First-principles data

r²SCAN+D3(BJ) run on Cs2PtCl6 (Fm-3m, no. 225), neutral Li_i defect, 36-atom cell finished: calculated largest eigenvalue gap in the neighborhood of the Fermi level = 2.098 eV, calculated energy of the lowest unoccupied state relative to the highest occupied state = 0.000 eV [experiment: undoped Cs2PtCl6 (Fm-3m): optical gap 2.16 eV (powder)]